r2SCAN+rVV10 predicts that triclinic BPTeSe₃ in P1, #1 has a calculated least direct gap of 0.86 eV.
r2SCAN+U gives 2H-CuCoO₂ a calculated least direct gap of 2.39 eV.
r2SCAN+rVV10 gives In2GeTe4 in P3 a calculated least direct gap of 0.91 eV.
r²SCAN gives monoclinic SrSc₂TiS₆ in Cm, #8 (non-spin-polarized) a calculated least direct gap of 0.28 eV.
r2SCAN+U+rVV10 predicts that CsMn4NCl6 in Pm has a calculated least direct gap of 3.29 eV.
r2SCAN+U predicts that monoclinic Fe₃CrO₆ in Cm, #8 has a calculated least direct gap of 1.91 eV.
HSE06 predicts that tetragonal Na₃MoO₅ in I4/mmm, #139 has a calculated least direct gap of 3.32 eV.
r2SCAN+rVV10 predicts that Ge5Se4S in C2/m has a calculated least direct gap of 0.34 eV.
r²SCAN gives triclinic CaAg₂WS₄ in P1̄, #2 a calculated least direct gap of 1.35 eV.
r2SCAN+U predicts that LiCoBr2F in C2/m has a calculated least direct gap of 2.72 eV.
HSE06 predicts that 6H-BaTcO3 in P63/mmc has a calculated least direct gap of 3.00 eV.
r²SCAN predicts that Ba2SnGeO6 in R-3m has a calculated least direct gap of 1.80 eV.
HSE06 gives trigonal LiBe₂AlO₄ in P3m1, #156 a calculated least direct gap of 8.89 eV.
r²SCAN gives Mg10Ge3O16 in R-3m (no spin) a calculated least direct gap of 4.55 eV.
HSE06 predicts that orthorhombic CaB₂H₈ in Pmna, #53 has a calculated least direct gap of 1.72 eV.
r2SCAN+rVV10 gives monoclinic PdGeSb₂S₆ in C2/m, #12 a calculated least direct gap of 1.22 eV.
r2SCAN+U+rVV10 predicts that trigonal BiCoGaO₆ in P321, #150 has a calculated least direct gap of 0.98 eV.
HSE06 gives hexagonal AlNbN₂ in P6₃/mmc, #194 a calculated least direct gap of 1.99 eV.
HSE06 gives VSe in R-3m a calculated least direct gap of 2.47 eV.
HSE06 gives CaMnO(AsO4) in C2/c a calculated least direct gap of 3.45 eV.
HSE06 gives orthorhombic (NH₄)₂KSiF₇ in P2₁2₁2₁, #19 a calculated least direct gap of 8.69 eV.
r²SCAN predicts that monoclinic CdBe₂O₃ in C2/c, #15 has a calculated least direct gap of 1.18 eV.
HSE06 gives MgTe in I41md a calculated least direct gap of 2.30 eV and a calculated band gap with spin-orbit coupling of 1.90 eV. Measurements on MgTe (phase not stated) find a band gap of 3.49 eV. Measurements on MgTe (zincblende, F-43m) find a band gap of 3.4 eV (direct, low temperature).
HSE06 gives Cd4MnFe4Al6S20 in I-42m a calculated least direct gap of 2.14 eV.
HSE06 predicts that orthorhombic Ba₃Sr₂La₁₀Al₆Mo₄O₃₅ in Immm, #71 has a calculated least direct gap of 1.12 eV.
HSE06 gives CsK4BaMg8Ga8(NO)F48·2H2O in P1 a calculated least direct gap of 3.78 eV and a calculated band gap with spin-orbit coupling of 3.78 eV.
HSE06 gives rhombohedral LaBiFe₂O₆ in R3, #146 a calculated least direct gap of 3.43 eV. In the lab, LaBiFe2O6 (orthorhombic perovskite, Pnma) shows a band gap of 2.17 eV (ceramic, UV-Vis-NIR diffuse reflectance).
HSE06 gives orthorhombic KNaRuO₄ in Pna2₁, #33 a calculated least direct gap of 2.51 eV.
HSE06 predicts that YAP (yttrium monoaluminate) has a calculated least direct gap of 7.36 eV.
HSE06 predicts that tetragonal CsLiF₂ in I4/mcm, #140 has a calculated least direct gap of 7.07 eV.
r2SCAN+rVV10 predicts that LaHfSbO6 in C2/c has a calculated least direct gap of 3.96 eV.
r2SCAN+U gives monoclinic TiTcO₄ in P2/c, #13 a calculated least direct gap of 1.43 eV.